DFT results

With HSE06, we obtain for Ba2SbCl in P21/c a calculated VBM–CBM gap of 1.9 eV. Calculations on Ga2SnTeSe2 in P3m1 with HSE06 yield a calculated VBM–CBM gap of 1.1 eV. With HSE06, we obtain for CsKSc2I6 in P-6, hexagonal a calculated VBM–CBM gap of 0.0 eV. With r2SCAN+U, we obtain for Li3CoFe3O8 in P1, triclinic a calculated VBM–CBM gap of 1.1 eV. Calculations on Ba2Sr2Nb2O9 in P-3, trigonal with r2SCANh yield a calculated VBM–CBM gap of 5.2 eV. With r2SCAN, we obtain for TlLuF6 in P21/m a calculated VBM–CBM gap of 3.3 eV. With HSE06, we obtain for Li2TiSiO5 (lithium titanium silicate) in C2/c, monoclinic a calculated VBM–CBM gap of 4.6 eV. With HSE06, we obtain for KCuZnS2 in I-4m2, tetragonal a calculated VBM–CBM gap of 2.5 eV. Calculations on Rh3Ga in I4/mmm, tetragonal with PBE yield a calculated VBM–CBM gap of 0.0 eV. With HSE06, we obtain for Cs2CaSn4 in C2/c, monoclinic a calculated VBM–CBM gap of 1.4 eV. Calculations on Ba2CuBS4 in Fddd, orthorhombic with PBE yield a calculated VBM–CBM gap of 1.8 eV. Experimentally, Tl2HgGeSe4 (I-42m) has a band gap of 1.28 eV (tetragonal I-42m, 300 K, optical absorption). With HSE06, we obtain for Tl2HgGeSe4 in I-42m, tetragonal a calculated VBM–CBM gap of 1.2 eV. With HSE06, we obtain for K2TeI4 in P4/mmm a calculated VBM–CBM gap of 1.6 eV. Calculations on Li2SrP4O12 in C2, monoclinic with HSE06 yield a calculated VBM–CBM gap of 7.4 eV. Calculations on Ba3W2O9 in P-3m1, trigonal with HSE06 yield a calculated VBM–CBM gap of 4.2 eV. As measured, FeVO4 (P-1) has an optical gap of 2.1 eV. Calculations on FeVO4 in Pnc2 with r2SCAN yield a calculated VBM–CBM gap of 1.4 eV. Calculations on Sr3Dy2O6 in R-3c with HSE06 (remark: 4f levels left out) yield a calculated VBM–CBM gap of 5.0 eV. With HSEsol, we obtain for Ag2PdCl6 in Fm-3m, cubic a calculated VBM–CBM gap of 1.9 eV. With PBE, we obtain for Cr4BeB4 in Immm, orthorhombic a calculated VBM–CBM gap of 0.0 eV. Calculations on Li7Sn3 in P2_1/m, monoclinic with PBE yield a calculated VBM–CBM gap of 0.0 eV. Calculations on Ba3CaAs3 in R3c, rhombohedral (nonmagnetic calculation) with HSEsol yield a calculated VBM–CBM gap of 0.0 eV. Calculations on Fe7Ge in Fm-3m, cubic with r2SCAN yield a calculated VBM–CBM gap of 0.0 eV. With HSE06, we obtain for TlMgBr3 in Pnma a calculated VBM–CBM gap of 3.3 eV. In experiments on Pt0.5Ni0.5 (alloy, disordered fcc, Fm-3m), the band gap is 0 eV (a metal, no gap). Calculations on NiPt in R-3m, rhombohedral with PBE yield a calculated VBM–CBM gap of 0.0 eV.